Q: What does r2SCAN give for Cd5SeTe4 (I-4) (+4.5% uniaxial strain along [110])?
A: The orientationally averaged effective hole mass (harmonic average) is 0.215 mₑ.

Task: estimate the MACE-MPA-0 (machine-learned potential) result for tetragonal hafnium dihydride (remark: doubtful: it relaxed to a cell whose proportions differ from the given one's by over 8%; without LO-TO splitting).
Answer: maximum zone-center phonon frequency (no LO-TO splitting) 1280 cm-1

Task: estimate the r2SCAN result for C (Fd-3m) (+1% biaxial strain in the (001) plane).
Answer: average volume per atom 5.8 Å^3/atom
As measured, unstrained C (Fd-3m) has a volume of 5.67 Å³/atom (diffraction).

Task: estimate the PBE result for monoclinic sodium hydroxide (P2₁/m, No. 11) (under uniaxial strain of -2% in the [100] direction).
Answer: lowest optical phonon frequency at Γ (imaginary shown as negative) -138.1 cm-1, one-third of the trace of the high-frequency dielectric tensor 2.336 and long-wavelength index of refraction (isotropic average) 1.528
When unstrained NaOH (orthorhombic, Cmcm) is measured, the refractive index is 1.47 (at 589 nm, middle principal value).